First-principles data

tetragonal Sr2Zn3As2O2 (I4/mmm, no. 139) by r²SCAN+SOC → spin-splitting energy ΔE (VB) 0.00 meV, k-linear spin-splitting coefficient of the valence band 0.00 eV Å, SOC-induced conduction-band spin splitting 0.00 meV, SOC-induced spin-splitting parameter α (conduction band) 0.00 eV Å
orthorhombic TlGeS2 (Pnma, no. 62) by r²SCAN+rVV10 → electron occupation of the 3p subshell per sulfur atom 4.5, centre of gravity of the occupied S 3p states with respect to the top of the valence band -2.55 eV
r-BN (R3m, no. 160) by HSE06 → calculated band-gap energy 5.40 eV [experimental value: optical gap 5.95 eV (3-layer polytype, 8 K, micro-photoluminescence)]
orthorhombic Ca2Au7 (Cmcm, no. 63) by r2SCAN → optical absorption per unit volume of a small spherical particle in water between 400 and 700 nm 26 μm²/μm³, optical absorption per unit volume of a small spherical particle in water between 700 and 1350 nm 4.6 μm²/μm³